Calculations on triclinic NaLiY2S4 (space group #1) (P1 ordered phase) with MACE-MPA-0+D3(BJ) (machine-learned potential) yield a G_VRH of 36.82 GPa, a Young's modulus E in the Hill approximation of 90.81 GPa, a highest Γ-point phonon frequency of the simulation cell of 329.9 cm⁻¹, a ΔE relative to the C2/m configuration of 26.30 meV/atom, a ν_H of 0.233 and a speed of sound (longitudinal, polycrystalline) of 5.595 km s⁻¹.

With HSE06, we obtain for a free-standing 2D crystal of Sc2Se2Te (remark: doubtful) an electron affinity χ of 4.69 eV.

With LDA, we obtain for cubic Os2FeSn (space group #225) a magnetic moment per atom of 0.81 μ_B/atom.

Calculations on Sr2AlNbO6 (space group P4/mmm) (-1.6% biaxial strain in the (001) plane) with LDA yield a mean atomic volume of 11.4 Å³ per atom.

With PBE, we obtain for orthorhombic CdZn3Se3Te (space group #25) a minimum optical phonon frequency ω_min at the Γ point (imaginary modes negative) of 42.32 cm⁻¹.

With HSE06@PBE, we obtain for a sheet of Sn2CO2 (+3% biaxial strain in its plane) a theoretical VBM–CBM gap of 2.07 eV.

With r²SCAN, we obtain for monoclinic CoPt2RuSi4 (space group #6) (3 GPa) a magnetic moment per atom of 0.03 μ_B/atom.

With rev-vdW-DF2, we obtain for SnReSe4 (space group P2/m) (remark: doubtful: the run may have ended in a false, metastable or unconverged electronic or spin state) a mean density of states in a window of roughly ±0.2 eV centred on E_F of 0.674 states/eV per atom, a spin polarization near the Fermi level of 16.73 % and a maximum local spin moment of 0.716 μB.

Calculations on monoclinic ScAl5N6 (space group #12) (uniaxial [010] strain of +1%) with PET-OMat-S+D3(BJ) (machine-learned potential) yield an E_strained − E_unstrained of 1.243 meV/atom and a uniaxial stress (tension positive) of 4.587 GPa.

Calculations on trigonal SnGe3 (space group #164) ((0001)-plane biaxial strain: +0.8%) with PET-OMat-S (machine-learned potential) yield a minimum optical phonon frequency ω_min at the Γ point (imaginary modes negative) of 31.49 cm⁻¹.

Calculations on rocksalt sodium chloride with PET-OMAD-S (machine-learned potential) yield a mean atomic volume of 22.1 Å³ per atom. When NaCl (Fm-3m) is measured, the volume is 22.42 Å³/atom (295 K, diffraction).

With PET-OMat-S (machine-learned potential), we obtain for orthorhombic LiScSTe (space group #25) ((001)-plane biaxial strain: -3%, cell clamped out of plane) a minimum optical phonon frequency ω_min at the Γ point (imaginary modes negative) of 86.70 cm⁻¹.

Calculations on cotunnite-type calcium hydride ((010)-plane biaxial strain: -1.6%) with HSE06@PBE yield a theoretical direct band gap of 5.002 eV.

Calculations on chalcopyrite cadmium silicon arsenide ((001)-plane biaxial strain: +1.5%) with PET-OMat-S+D3(BJ) (machine-learned potential) yield a minimum optical phonon frequency ω_min at the Γ point (imaginary modes negative) of 40.66 cm⁻¹.

With RPBE, we obtain for tetragonal vanadium pentoxide (V2O5) (space group #139) a mean density of states in a window of roughly ±0.2 eV centred on E_F of 0.291 states/eV per atom.

Calculations on rock-salt HfC (space group Fm-3m) with PBEsol yield a ν_H of 0.196, a speed of sound (longitudinal, polycrystalline) of 6.306 km s⁻¹, a transverse wave speed c_T in a polycrystalline solid of 3.878 km s⁻¹ and an elastic Debye temperature θ_D of 553.3 K. Measurements on it find a Poisson's ratio of 0.18 (cubic) and a Debye temperature of 553 K (from elastic constants, per gram-atom of alloy).

Calculations on hexagonal Al3Ta3N8 (space group #174) with PBEsol yield a theoretical VBM–CBM gap of 0.68 eV.

With PBE, we obtain for monoclinic Ti3SnO8 (space group #12) ((001)-plane biaxial strain: +2.4%) a theoretical direct band gap of 1.707 eV.

With PBE, we obtain for Ta2Si3C2Ge3 (space group Imm2) a density of 7.027 g/cc, a mean nearest-neighbor separation of 2.144 angstrom, a cell parameter a of 3.015 angstrom, a b-axis lattice constant of 3.197 angstrom, a cell length c of 33.74 angstrom and an average distance from the Ta site to its first coordination shell of 2.487 angstrom.

With PBEsol, we obtain for breithauptite (NiSb) (space group P63/mmc) (+2% uniaxial strain along [0001]) a minimum optical phonon frequency ω_min at the Γ point (imaginary modes negative) of 136.1 cm⁻¹.

Calculations on orthorhombic MnAl2Te4 (space group #42) ((001)-plane biaxial strain: -0.8%) with PBEsol (remark: doubtful) yield a harmonic mean of the directional hole effective masses of 0.339 mₑ.

With PBE, we obtain for monoclinic GeSnO4 (space group #4) a cell parameter a of 5.232 angstrom, a b-axis lattice constant of 4.944 angstrom, a cell length c of 7.979 angstrom, a density of 4.108 g/cc, a mean nearest-neighbor separation of 1.837 angstrom and an angle β between the conventional lattice vectors a and c of 90.14 degrees.

Calculations on monoclinic HfMo2N3 (space group #12) (uniaxial [010] strain of -1.6%) with r²SCAN yield a mean atomic volume of 10.5 Å³ per atom.

Calculations on defect chalcopyrite cadmium gallium telluride with LDA yield a mean atomic volume of 30.4 Å³ per atom. As measured, it has a volume of 31.32 Å³/atom (diffraction).